Simulation summary

[r2SCAN+rVV10] K₃MgCuBiO₆ in C2, #5 (remark: doubtful): conduction-band effective mass = 3.46 m₀
[SevenNet-0 (machine-learned potential)] BaSi₂ in P6/mmm, #191: V/N = 25.7 Å³/atom; vs expt.: volume = 26.87 Å³/atom (diffraction)
[r²SCAN] CsYIn2I4Br2 in P1, -1% uniaxial strain along [001]: uniaxial stress (+ tensile, − compressive) = -0.062 GPa
[GGA-PBEsol] L12 Ni₃Al, -0.8% biaxial strain in the (001) plane: electronic DOS in a window of about ±0.2 eV centered on the Fermi energy = 0.898 states/eV per atom, average Fermi velocity = 2.384 10⁵ m/s, spin polarization near E_F = -37.33 %, maximum site-projected spin moment = 0.253 Bohr magnetons, energy relative to the unstrained structure = 1.058 meV atom⁻¹, half-trace of the in-plane stress tensor (compression negative) = -1.938 GPa; vs expt.: unstrained Ni3Al (cubic Cu3Au type (L1_2), Pm-3m): ordered moment = 0.075 μB (for Ni, magnetisation)
[r²SCAN] In3Ga2Al2As7 in R3m: lowest Γ-point phonon frequency excluding acoustic modes (imaginary reported as negative) = 30.19 1/cm, κ_l,avg (300 K) = 16.93 W/m·K, κ_L (⊥ c, 300 K) = 20.17 W/m·K, κ_L,c(300 K) = 10.44 W/m·K, average κ_L at 300 K (isotopically pure) = 17.01 W/m·K
[HSE] LaHTe₂ in P2₁/m, #11: theoretical electronic band gap = 1.98 eV
[r2SCAN+D3(BJ)] Ti₂Sn₃S₇Se₃ in P3m1, #156, +1.5% uniaxial strain along [11-20]: lowest Γ-point phonon frequency excluding acoustic modes (imaginary reported as negative) = 14.86 1/cm
[GFN1-xTB (tight binding)] 2H-SiGe, +1.2% shear strain between [11-20] and [0001] (remark: without LO-TO splitting): top zone-centre optical mode = 333 1/cm; vs expt.: Si0.5Ge0.5 (diamond-type random alloy, Fd-3m): highest zone-centre phonon = 490 cm⁻¹ (film, 300 K, Raman scattering)
[HSE] AuCu in Pmma, #51: ΔE_f = -0.09 eV per atom; vs expt.: AuCu (phase not stated): formation enthalpy = -4.46 kcal/mol (298.15 K)
[DD-r2SCANH] Sn₆SiO₈ in F4̄3m, #216: optical absorption threshold at 10 per micron = 4.123 eV, spectral reflectance at 589 nm = 14.69 %, n(589 nm) = 2.243, k (589 nm) = 0.000, n(193 nm) = 2.013, k (193 nm) = 1.705
[PET-OMAD-S (machine-learned potential)] GaSbNP in P3m1: VRH shear modulus G = 26.10 GPa, Hill-averaged Young's modulus = 69.50 GPa, elastic constant C11 = 118.8 GPa, elastic constant C12 = 62.23 GPa, elastic constant C13 = 35.17 GPa, elastic constant C33 = 117.9 GPa
[GGA-PBEsol] LaIrNi in P6̄m2, #187: elastic constant C33 = 153.0 GPa, elastic constant C44 = 33.86 GPa, Drude plasma energy ħω_p averaged over directions = 1.672 eV, ħω_p,ab = 1.509 eV, Drude ħω_p (c-axis component) = 1.958 eV, direction-averaged ρλ = 52.93 10⁻¹⁶ Ω m²